First-principles data

Crystal	Space group	Case	experiment	Functional	Remark	Result
ordered Mg0.5Hg0.5Se0.75Te0.25	Cm, monoclinic	-	-	DFT-PBE	-	mean electron effective mass 0.07 electron masses
TiTaNbC3	P-3m1, trigonal	-	-	DFT-PBEsol	-	lattice constant a 3.114 Å; lattice constant c 15.21 Å; density 9.299 g/cm³; mean distance to the nearest neighbour 2.191 Å; shortest distance from Ti to its first shell of neighbours 2.167 Å; longest distance from Ti to its first shell of neighbours 2.190 Å
NbCrP8	C2, monoclinic	-	-	PET-OMat-S (machine-learned potential)	-	bulk modulus 113 GPa
V2O5	Pmmn	+2% uniaxial strain along [100], other dimensions held	-	PET-OMAD-S (machine-learned potential)	doubtful: it relaxed to a cell whose proportions differ from the given one's by over 8%	energy relative to the unstrained cell 3.425 meV/atom; uniaxial stress, positive in tension 4.274 GPa
YAlN2	R-3m, rhombohedral	-	-	DFT-PBE	-	hole mass (harmonic mean over directions) 0.397 m_e
La5Ni6Al9	R-3m, rhombohedral	-	-	DFT-PBE	-	formation energy -0.27 eV per atom
GaBNAs	P-6m2, hexagonal	-	-	PET-OMat-S+D3(BJ) (machine-learned potential)	-	lowest optical phonon at the zone centre (negative if imaginary) -159.7 cm⁻¹
rutile-type calcium chloride	-	-	-	WC	-	hole mass (harmonic mean over directions) 2.128 m_e
WSe2	-	sheet, +4% biaxial strain in its plane	-	rSCAN	-	ionization potential 5.41 eV
In3Ga2AlP6	P3m1, trigonal	-	-	PET-OMat-S+D3(BJ) (machine-learned potential)	-	formation energy -0.29 eV per atom
GeSi2N4	Pm	-	-	DFT-PBEsol	-	hole mass (harmonic mean over directions) 1.132 m_e
NaBBr4	Cmcm, orthorhombic	-	-	DFT-PBEsol	-	density 3.244 g/cm³; mean distance to the nearest neighbour 2.180 Å; lattice constant a 9.620 Å; lattice constant b 7.368 Å; lattice constant c 10.21 Å; mean distance from the Br site to its first shell of neighbours 2.021 Å
antifluorite sodium selenide	-	+2% biaxial strain in the (110) plane	-	DFT (LDA)	-	computed band gap 1.82 eV
ordered Ta0.5Nb0.5C	R-3m, rhombohedral	-0.5% biaxial strain in the (0001) plane	-	DFT (LDA)	-	lattice constant a 3.114 Å; lattice constant c 15.41 Å; density 11.47 g/cm³; mean distance to the nearest neighbour 2.205 Å; shortest distance from Ta to its first shell of neighbours 2.201 Å; longest distance from Ta to its first shell of neighbours 2.201 Å
ordered MoSSe0.25Te0.75	Cm, monoclinic	-	-	SevenNet-l3i5+D3(BJ) (machine-learned potential)	-	bulk modulus 49 GPa
In3Na5O4	Pmm2, orthorhombic	+1% uniaxial strain along [010]	-	DFT (r2SCAN)	-	volume 17.9 Å³ per atom
hexagonal La2O3	P-3m1	-	-	DFT-PBEsol	doubtful	hole mass (harmonic mean over directions) 1.637 m_e
Li2NiZrO4	C2/m, monoclinic	-	-	MACE-MPA-0 (machine-learned potential)	-	volume 10.3 Å³ per atom
Mg2GeSiN4	Pc	at 10 GPa	-	PBE+D3	-	volume 10.8 Å³ per atom
Ti2Ga	P63/mmc	at 2.5 GPa	Ti2Ga (P63/mmc) at ambient pressure: volume 16.15 Å³/atom (diffraction)	PET-OMat-S (machine-learned potential)	-	volume 15.9 Å³ per atom
ordered WSe1.5S0.5	-	isolated sheet, +0.5% biaxial strain in its plane	-	hybrid DFT (HSE06)	doubtful	electron affinity 3.58 eV
LuTaSe4	P-4m2, tetragonal	-	-	DFT-PBE	-	lowest optical phonon at the zone centre (negative if imaginary) -77.80 cm⁻¹
PdAu3Sn	P3m1	-2.25% biaxial strain in the (0001) plane	-	DFT (r2SCAN)	-	density of states within about 0.2 eV of the Fermi level 0.403 states/eV per atom; mean in-plane stress, positive in tension -3.031 GPa
ordered Ge0.5Si0.5C	P63mc, hexagonal	-	-	DFT-PBE	-	computed smallest direct gap 3.204 eV